Formula, Space group, Case, lab value, Functional, Remark, Result
WMoS4, -, "atomically thin sheet, +1.5% uniaxial strain in its plane, at right angles to a shortest lattice vector", -, DFT-PBEsol, -, CBM depth below vacuum 4.1 eV
RuGe, Pm-3m, +2.4% uniaxial strain along [001], "unstrained RuGe (B20 cubic, P213): band gap = 0.15 eV (ceramic, electrical resistivity)", hybrid DFT (HSE06), -, theoretical energy band gap 0.0 eV
ScAl2Sb3, P-6m2, -, -, DFT (LDA), -, density of electronic states g(E) within roughly 0.2 eV on either side of the Fermi level 0.472 states/eV per atom
Ru3PtPdNi, Pmm2, +2% biaxial strain in the (001) plane, -, rSCAN, -, theoretical energy band gap 0.0 eV
SiGe, P3m1, -1% uniaxial strain along [0001], -, hybrid DFT (HSE06), -, theoretical minimum direct band gap 1.480 eV
Mn2FeCoP2, Pmc21, -, -, DFT-PBE, -, net spin moment 1.0 μB/atom
CsHoCoSe3, Cmcm, -, -, DFT-PBE, -, lattice parameter a 4.106 Å; b 16.29 Å; lattice parameter c 10.85 Å
Mo3Cr3Pb2, R32, -, -, PET-OMat-S (machine-learned potential), -, heat of formation 0.6 eV per atom
InGa5N6, Cm, -2% biaxial strain in the (001) plane, -, GFN1-xTB (tight binding), -, "energy relative to the unstrained structure 5.502 meV/atom; average in-plane normal stress (+ tensile, − compressive) -3.316 GPa"
In4Ga3BN8, Pm, -, -, GFN1-xTB (tight binding), without LO-TO splitting, top zone-centre optical mode 882 cm⁻¹
CdCoTe2, P-4m2, on the lattice of CdMnTe2, -, DFT-PBE, -, largest on-site spin moment 2.070 μ_B
RuNiAl4, R-3m, -, -, MACE-MPA-0 (machine-learned potential), -, C44 37.84 GPa